## AsSe$_3$Tl$_3$ in #160
WC results
volume per atom: 27.6 Å³ per atom
measured: volume 28.50 Å³/atom (diffraction)

## CoFeNiPt in #44
PET-OMat-S (machine-learned potential) results
volume per atom: 12.4 Å³ per atom

## B1 HfN
PBE results
volume per atom: 11.5 Å³ per atom
measured: volume 11.53 Å³/atom (diffraction)

## Tl2AlInSe4 in I-42m
PBEsol results
volume per atom: 26.1 Å³ per atom

## Sc$_2$Te$_3$ in #166
PBE+D3(BJ) results
volume per atom: 28.4 Å³ per atom
measured: Sc2Te3 (Fddd): volume 29.41 Å³/atom (298 K, diffraction)

## hexagonal BiNa$_3$ in #194
PBEsol results
volume per atom: 30.5 Å³ per atom

## Be$_4$Mg$_2$N$_3$P in #8
PBEsol results
volume per atom: 9.5 Å³ per atom

## scheelite-type LuO$_4$V in #88
PBEsol results
volume per atom: 11.2 Å³ per atom
measured: LuO4V (I41/amd): volume 12.80 Å³/atom (298 K, diffraction)